DFT results

According to PBEsol, Ga<sub>4</sub>Co<sub>6</sub>FeMn [Cmmm, orthorhombic] (2 + 2 superlattice) has a theoretical bandgap of 0.00 eV.

At the MACE-MPA-0 (machine-learned potential) level, Pd4Ag2ZnHg [P4/mmm] (1 + 1 superlattice) shows a formation energy of -0.21 eV atom⁻¹.

According to PBEsol+DMFT, NbTe<sub>2</sub> [P-6m2, hexagonal] has a largest long-lived d-shell local moment in the paramagnetic state of 0.303 μB, a maximum equal-time d-shell moment of 1.762 μB and a quasiparticle mass renormalisation of 1.189.

At the PET-MAD-S 1.6 (machine-learned potential) level, Nb<sub>2</sub>MgC [R-3m, rhombohedral] shows an arithmetic mean of the Voigt and Reuss shear moduli of 79.72 GPa, a Young's modulus (Voigt–Reuss–Hill average) of 203.0 GPa, a second-order elastic constant C<sub>11</sub> of 343.2 GPa, a second-order elastic constant C<sub>12</sub> of 108.5 GPa, a second-order elastic constant C<sub>13</sub> of 61.07 GPa and a second-order elastic constant C<sub>33</sub> of 232.9 GPa.

At the PBEsol level, NbTaBi<sub>2</sub>O<sub>8</sub> [P2, monoclinic] (1 + 1 superlattice) shows a formation energy of -2.27 eV atom⁻¹.

According to PBEsol+DMFT, MnCaSbH [P4/nmm, tetragonal] (remark: not the ground state) has a largest long-lived d-shell local moment in the paramagnetic state of 2.994 μB and a maximum equal-time d-shell moment of 3.280 μB.

At the r²SCAN level, AlPd<sub>2</sub>Nb [P6<sub>3</sub>/mmc, hexagonal] shows a formation energy of -0.50 eV atom⁻¹.

At the PBEsol level, Zn<sub>2</sub>NaCsAsP [P4mm, tetragonal] (1 + 1 superlattice) shows an atomic volume of 24.5 A^3/atom.

According to MS-PBEl, MoCs<sub>2</sub>I<sub>3</sub>Br<sub>3</sub> [P-3m1, trigonal] (2 + 2 superlattice) has a D(E) averaged from about 0.4 eV below to about 0.4 eV above E<sub>F</sub> of 0.444 states/eV per atom, a spin polarisation near the Fermi level of 79.15 % and a highest spin moment of any atom of 1.847 μB.

At the r²SCAN level, Ba<sub>2</sub>CPNI<sub>2</sub> [Cm, monoclinic] shows an I–neighbour distance averaged over the 4 closest atoms of 3.565 angstrom.

According to HSE06, AlPdTcTi [F-43m, cubic] (remark: doubtful: it includes the strain energy of another functional's geometry) has a formation energy of -0.85 eV atom⁻¹.

According to r²SCAN, V2Pd [P4/nmm] has an optical reflectance for 589 nm light of 63.66 % and an absorption index k at 193 nm of 2.361.

At the PBEsol level, IrNiTa<sub>2</sub>P<sub>2</sub> [P2<sub>1</sub>/m, monoclinic] (4 + 4 superlattice) shows an atomic volume of 13.5 A^3/atom.

At the WC level, L12 Al<sub>3</sub>Tm shows a total magnetic moment per atom of 0.31 μB/atom.

At the GAM level, GaScGeTe [P2/m, monoclinic] (1 + 1 superlattice) (remark: doubtful: it includes the strain energy of another functional's geometry) shows a formation energy of -0.05 eV atom⁻¹.

According to PBEsol, Pd<sub>2</sub>ErYAs<sub>2</sub>P<sub>2</sub> [P4mm, tetragonal] (1 + 1 superlattice) has an atomic volume of 18.1 A^3/atom.

According to AM05, Cu<sub>2</sub>LaLiP<sub>2</sub> [P-3m1, trigonal] has a formation energy of -0.84 eV atom⁻¹.

At the r²SCAN level, ZnZrHfN [C2/m, monoclinic] (2 + 2 superlattice) shows a density ρ of 9.483 g/cm^3, an average distance from each atom to its closest neighbor of 2.303 angstrom, a cell parameter a of 17.04 angstrom, a unit-cell edge length b of 3.256 angstrom, a unit-cell parameter c of 8.814 angstrom and a β (conventional cell) of 90.01 °.

At the rev-vdW-DF2 level, VSe<sub>2</sub> [P-3m1, trigonal] (remark: not the ground state; doubtful) shows a cell parameter a of 3.321 angstrom, a unit-cell parameter c of 6.159 angstrom, a density ρ of 5.896 g/cm^3, an average distance from each atom to its closest neighbor of 2.481 angstrom and a Se–neighbour distance averaged over the 3 closest atoms of 2.481 angstrom. Experiment gives it a = 3.358, c = 6.101 Å (1T polytype, 300 K, powder X-ray diffraction).

According to PBEsol, RhRuHf<sub>2</sub> [P4/mmm, tetragonal] (2 + 2 superlattice) has a formation energy of -0.79 eV atom⁻¹.

At the SevenNet-0 (machine-learned potential) level, Cu<sub>3</sub>TiHf [P4mm, tetragonal] (1 + 1 superlattice) shows a formation energy of -0.14 eV atom⁻¹.

At the MACE-MPA-0 (machine-learned potential) level, SnHf<sub>2</sub> [I4/mmm, tetragonal] shows an atomic volume of 21.6 A^3/atom.

At the N12 level, Al<sub>2</sub>Pt<sub>2</sub>LaAg [P-3m1, trigonal] shows an atomic volume of 18.9 A^3/atom.

At the r2SCAN+rVV10 level, D023 ZrAl3 [I4/mmm] shows a formation energy of -0.53 eV atom⁻¹. Experiment gives ZrAl3 (I4/mmm) a formation enthalpy of -206.4 kJ/mol (D023 tetragonal (tI16), 298 K, solution calorimetry in liquid Al).

At the PBEsol level, Sc<sub>2</sub>GeTe [R-3m, rhombohedral] shows a theoretical bandgap of 0.00 eV.

According to PBEsol, CoFeRu<sub>4</sub>Sc<sub>6</sub> [Pmma, orthorhombic] (2 + 2 superlattice) has a density ρ of 6.997 g/cm^3, an average distance from each atom to its closest neighbor of 2.706 angstrom, a cell parameter a of 4.437 angstrom, a unit-cell edge length b of 3.163 angstrom, a unit-cell parameter c of 26.68 angstrom and a Co–neighbour distance averaged over the 8 closest atoms of 2.713 angstrom.

At the r²SCAN level, SnHgSrBa [P4/mmm, tetragonal] (1 + 1 superlattice) shows a formation energy of -0.68 eV atom⁻¹.

At the HSEsol level, Bi<sub>2</sub>HgZnSr<sub>2</sub>Na<sub>2</sub> [P-4m2, tetragonal] (3 + 3 superlattice) shows a theoretical bandgap of 0.48 eV.

According to BEEF-vdW, ZrSnO4 [Pmmn] (2 + 2 superlattice) has a theoretical bandgap of 1.68 eV.

According to PBEsol, Ni<sub>4</sub>Pt<sub>2</sub>FeMn [P-4m2, tetragonal] (2 + 2 superlattice) has an atomic volume of 11.9 A^3/atom.

According to GFN1-xTB (tight binding), ZrSe<sub>2</sub> [R3m, rhombohedral] (remark: doubtful: it relaxed to a cell whose proportions differ from the given one's by over 8%) has a second-order elastic constant C<sub>33</sub> of 66.63 GPa, a second-order elastic constant C<sub>44</sub> of 0.73 GPa and a Poisson's ratio from the Hill-averaged bulk and shear moduli of 0.396.

According to AM05, Au<sub>2</sub>KCsCl<sub>8</sub> [P-1, triclinic] (2 + 2 superlattice) has a theoretical bandgap of 1.78 eV.